Computed values

| Formula | Space group | Case | Functional | Remark | Result | measured |
|---|---|---|---|---|---|---|
| AsCdClMg (11-20) surface | #156 | 8.8 Å thick layer | PBEsol+D3 | doubtful: the cells may differ in a second way, such as a distortion that only some of them made, so their differences needn't come from the stated change | electron affinity 5.00 eV | - |
| HfMoN2 | P-6m2 | (11-20) surface, 3.6 Å film | LDA | - | work function 3.56 eV | - |
| SnTe2 | Pa-3 | (001) surface, 14.9 Å film | r²SCAN | - | ionization energy 4.30 eV | - |
| C2NbSi (11-20) surface | #160 | 9.6 Å thick layer | LDA | - | density of states within about 0.2 eV of the Fermi level 0.341 states/eV per atom | - |
| kochkarite (Bi4PbTe7) | - | - | PBE+D3(BJ) | - | theoretical widest gap near the Fermi level 0.330 eV; theoretical gap between filled and empty levels 0.330 eV | band gap 0.2 eV |
| V2MnFe | P4/mmm | (110) surface, 6.0 Å film | PBEsol | - | density of states within about 0.2 eV of the Fermi level 1.022 states/eV per atom; spin polarisation near the Fermi level -29.28 %; largest spin moment on one atom 0.985 μB | - |
| MgFeClI2Br | - | sheet | r²SCAN | - | net moment 0.67 μB/atom | - |
| ZnWO4 | C2/c | sheet, 2 layers | r²SCAN+rVV10 | - | cleavage energy 0.44 J/m2 | - |
| tungsten(IV) oxide | #63 | - | PBEsol | - | density of states within about 0.4 eV of the Fermi level 0.775 states/eV per atom | - |
| yttrium monoaluminate | - | (11-20) slab, roughly 11 angstroms thick, using the ordered phase's crystallographic axes | LDA | - | ionization energy 6.72 eV | - |
| barium disulfide | #15 | substitutional arsenic impurity at the sulfur site, doped with 6.25% arsenic | HSE06@PBE | doubtful | theoretical widest gap near the Fermi level 0.927 eV; net spin moment of the cell 1 μB | BaS2 (C2/c): band gap 2.72 eV (nanostructure, diffuse reflectance) |
| beryllium sulfide (BeS2) | #66 | substitutional lutetium impurity at the beryllium site, 12.5% Lu doping, +4.5% biaxial strain in the (001) plane | PBEsol+D3 | - | theoretical widest gap near the Fermi level 0.558 eV; theoretical gap between filled and empty levels 0.000 eV | - |
| Bi3SSbSeTe4 | - | nanosheet | HSEsol | - | theoretical band gap 1.26 eV | - |
| zinc monosulfide | #44 | neutral sulfur vacancy, biaxial ε∥ = +0.75% on (110), 32 atoms/cell | PBEsol | - | mean outward shift of the defect site's first shell of neighbours -0.221 Å; largest shift of a host atom 0.569 Å | - |
| α-trisilicon tetranitride | #159 | - | PBEsol | doubtful: it includes the strain energy of another functional's geometry | energy of formation -1.26 eV/atom | formation enthalpy -828.9 kJ/mol (α) |
| CNTi2 | #123 | substitutional oxygen impurity at the nitrogen site, doped with 25% oxygen | PBE | - | density of states within about 0.4 eV of the Fermi level 0.342 states/eV per atom | - |